DFT results

We ran revPBE+D3 on γ-Ni2SiO4 (remark: D3 may have made this false) and found that its volume is 9.4 Å³/atom. Measurements on it find a volume of 9.30 Å³/atom (293 K, diffraction). We ran DFT-PBEsol on thenardite-type Cd2SiO4 and found that its theoretical least direct gap is 1.69 eV. When CaCu5-type LaNi5 is calculated with DFT-HSE06, the spin moment of Ni is 0.91 μB. We ran rev-vdW-DF2 on anglesite (PbSO4) and found that its energy of formation is -1.53 eV/atom. In the lab, it shows a formation enthalpy of -219.5 kcal/mol, or -1.5864 eV/atom (single crystal, 298 K).